Computed values

formula  symmetry  system  functional  average volume per atom [Å^3/atom]  experimental value
2H-SiC  -  at p = 6 GPa  MEAM (force field)  10.1  SiC (P63mc) at ambient pressure: volume 10.34 Å³/atom (diffraction)
Ruddlesden-Popper Ba2SnO4  -  at p = 3 GPa  GGA-PBEsol  15.8  Ba2SnO4 (I4/mmm) at ambient pressure: volume 16.17 Å³/atom (diffraction)
hexagonal La2O3  P-3m1  -  GGA-PBE  16.8  La2O3 (Ia-3): volume 18.62 Å³/atom (diffraction)
Ag  Fm-3m  -  TPSS  17.1  volume 17.06 Å³/atom (diffraction)
gamma-MoC  No. 187  -  GGA-PBE  10.4  -
SrLa3  No. 221  -  LDA  35.3  -
TaVN  No. 156  -  r²SCAN  12.0  -
Ba2AlTaO6  Fm-3m  -  LDA  12.3  -